LiYSTe (space group P3m1) / PBEsol / average high-frequency dielectric constant 6.457 / n_∞ (orientational average) 2.541 / n_e − n_o -0.482
ScCuSe₂ (space group P4̄2₁m), using the ScCuS₂ cell parameters / r2SCAN+D3(BJ) (remark: doubtful) / average high-frequency dielectric constant 11.91 / n_∞ (orientational average) 3.451
CsKAuP (space group P2₁/m), at a pressure of 2 GPa / PBEsol (remark: doubtful) / average high-frequency dielectric constant 8.060 / n_∞ (orientational average) 2.839
tetragonal ZnP₂, (001) in-plane biaxial strain of +3%, no out-of-plane cell relaxation / r2SCAN+D3(BJ) / average high-frequency dielectric constant 8.977 / n_∞ (orientational average) 2.996; vs measured: unstrained ZnP2 (P41212): refractive index = 3.115 (single crystal, at 632.8 nm, along c, 293 K)
ordered Sr₀.₅Ca₀.₅BiO₃ (space group R3) / PBEsol / average high-frequency dielectric constant 5.138 / n_∞ (orientational average) 2.267 / n_e − n_o 0.005
Ca6Al3GaAs8 (space group P1) / PBEsol (remark: doubtful) / average high-frequency dielectric constant 10.58 / n_∞ (orientational average) 3.253
ordered Mg₀.₄Cd₀.₆S (space group R3m), at a pressure of 2 GPa / r2SCAN+D4 / average high-frequency dielectric constant 4.709 / n_∞ (orientational average) 2.170 / n_e − n_o -0.011
SbNbO₄ (space group P2₁/c) / r2SCAN / average high-frequency dielectric constant 5.220 / n_∞ (orientational average) 2.285; vs measured: SbNbO4 (stibiocolumbite, Pna21): refractive index = 2.46 (at 589 nm, greatest principal value)
CsZn₂BO₃Cl₂ (space group R32) / LDA+U / average high-frequency dielectric constant 2.546 / n_∞ (orientational average) 1.595 / n_e − n_o 0.002
ZnCd3SeTe3 (space group Pmm2) / PBEsol (remark: doubtful: two programs disagree under PBEsol) / average high-frequency dielectric constant 8.983 / n_∞ (orientational average) 2.997
SrZrBi2O8 (space group C2/m) / r2SCAN+D3(BJ)-ATM (remark: doubtful) / average high-frequency dielectric constant 5.396 / n_∞ (orientational average) 2.323
Au₃TaSSe₃ (space group R3m) / PBEsol (remark: doubtful) / average high-frequency dielectric constant 8.381 / n_∞ (orientational average) 2.895